First-principles data

AlB2-type HfB2 [P6/mmm], -0.8% uniaxial strain along [0001] by PBE → volume 9.9 Å³ per atom [observed: unstrained HfB2 (P6/mmm): volume 9.90 Å³/atom (diffraction)]
SrPb3Te4 [Pm-3m] by PBE → volume 36.0 Å³ per atom
tetragonal CuInO2 [I-42d] by PBEsol → volume 13.7 Å³ per atom [observed: CuInO2 (R-3m): volume 13.60 Å³/atom (diffraction)]
rhombohedral CCdSe3 [R-3c] by LDA → volume 21.8 Å³ per atom
fluorite-type Ga2Pt by PET-MAD-S 1.6 (machine-learned potential) → volume 17.5 Å³ per atom [observed: volume 17.21 Å³/atom (diffraction)]
zinc-blende BP [F-43m], -1% uniaxial strain along [111] by PET-OMAD-S (machine-learned potential) → volume 11.4 Å³ per atom [observed: unstrained BP (F-43m): volume 11.68 Å³/atom (diffraction)]
rocksalt AsSc, 4 GPa by PW91 → volume 19.8 Å³ per atom [observed: AsSc (Fm-3m) at ambient pressure: volume 20.39 Å³/atom (diffraction)]
Al2AsSb [P-4m2], +1.5% biaxial strain in the (001) plane by PBE+D3(BJ) → volume 26.2 Å³ per atom
B1 ClK by LDA → volume 28.3 Å³ per atom [observed: volume 30.94 Å³/atom (diffraction)]
tetragonal Al2GaN4Sc [P4mm] by MACE-MPA-0+D3(BJ) (machine-learned potential) → volume 9.5 Å³ per atom
3C-GaP, biaxial ε∥ = -1%, (111) plane by PBEsol → volume 19.8 Å³ per atom [observed: unstrained GaP (F-43m): volume 20.24 Å³/atom (diffraction)]
γ-VH2 [Fm-3m] by PBEsol → volume 6.0 Å³ per atom [observed: volume 6.49 Å³/atom (diffraction)]
trigonal BGaP2 [P3m1], biaxial ε∥ = +3%, (0001) plane by PBE → volume 17.0 Å³ per atom
tetragonal NiZr2 [I4/mcm] by SevenNet-l3i5 (machine-learned potential) → volume 18.5 Å³ per atom [observed: volume 18.47 Å³/atom (diffraction)]
tetragonal HfN4Nb2Zr [I-4m2] by r2SCAN → volume 11.3 Å³ per atom
tetragonal BaO2Sr [P4/mmm] by PBEsol → volume 18.9 Å³ per atom